DFT results

LiBeAs (space group P4/nmm) (gap: HSE06, wavelength: 589, thickness: 500) was studied in r2SCAN with independent particles and HSE06's gap, at long wavelengths, where its static refractive index in the independent-particle approximation equals 2.90 and its Δn(ω→0) in the IPA equals 0.131.

Measurements on WSb2O6 (P-1) find a band gap of 2.42 eV (nanostructure, UV-vis absorption edge of a suspension). WSb<sub>2</sub>O<sub>6</sub> (space group Pc) was studied in G0W0 with spin-orbit coupling, where its calculated band gap equals 3.40 eV.

YbTh(PO<sub>4</sub>)<sub>2</sub> (space group Pc) was studied in DFT (r2SCAN), where its incompressibility equals 116 GPa.

Ba<sub>2</sub>Ag<sub>2</sub>I (space group R-3m) was studied in r2SCAN+rVV10, for the best-conducting or the mean polarisation, where its energy of the lowest-lying plasmon mode for the most conducting or the mean polarization equals 8.59 eV.

Within DFT (r2SCAN), defect chalcopyrite zinc indium selenide is found to have an electron effective mass of 0.15 mₑ.

KAgMgTe<sub>2</sub> (space group P3m1) (temperature: 300) was studied in Boltzmann equation in r2SCAN+rVV10, where its average lattice thermal conductivity at 300 K (r2SCAN+rVV10) equals 1.05 W/(m K).

trithorium tetranitride (space group R-3m) was studied in a calculation of effective masses (r2SCAN on HSE06's structure, without spin-orbit coupling), where its m<sub>h</sub>* along the lightest direction equals 0.72 mₑ, its hole effective mass in the heaviest direction equals 28.73 mₑ, its energy separation to the next band at the valence band maximum equals 0.78 eV, its minimum CB to CB+1 separation ΔE<sub>min</sub> around the CBM equals 1.01 eV and its smallest energy separation to the next band among states near the valence band maximum equals 0.53 eV.

NbVO<sub>5</sub> (space group Cmcm) was studied in r2SCAN+rVV10, where its E<sub>f</sub> equals -2.60 eV/atom.

Ca2Mg2GeSi (space group P4mm) was studied in r2SCAN with independent particles and G0W0's gap, where absorption reaches 1 per μm (remark: by direct transitions alone, 0.16 eV above the indirect gap), where its photon energy at α = 1 × 10⁴ cm⁻¹ equals 0.78 eV.

Within hybrid DFT (HSE06), BeSnO<sub>3</sub> (space group R-3c) is found to have an E<sub>f</sub> of -2.06 eV/atom.

Hg(NH<sub>2</sub>)F (space group Pmma) was studied in the Bethe-Salpeter equation (on r2SCAN's bands), where its lowest singlet exciton binding energy from the Bethe–Salpeter equation equals 0.700 eV, its first bright exciton energy above S<sub>1</sub> equals 462 meV and its exciton singlet–triplet splitting equals 178.0 meV.

Heusler ScPt<sub>2</sub>In was studied in DFT (r2SCAN), where its density equals 13.01 g/cm3, its energy relative to the most stable decomposition products equals 12 meV atom⁻¹, its cohesive energy equals 5.46 eV/atom and its total DOS at the Fermi energy equals 0.43 per eV per atom.

Within DFT (r2SCAN), Zn<sub>3</sub>GeP<sub>2</sub>S<sub>2</sub> (space group Pmc2<sub>1</sub>) is found to have an electron effective mass of 0.29 mₑ.

Within DFT (r2SCAN), Co<sub>2</sub>TcO<sub>6</sub> (space group P-31m) is found to have an E<sub>f</sub> of -1.37 eV/atom.

In experiments on Nb3Ga2 (P4/mbm), the volume is 16.77 Å³/atom (diffraction). Within DFT (r2SCAN), Nb3Ga2 (space group P4/mbm) is found to have an atomic volume of 16.7 Å³/atom.

TbMn<sub>2</sub>Si<sub>2</sub> (space group I4/mmm) was studied in DFT (r2SCAN), where its E<sub>f</sub> equals -0.64 eV/atom.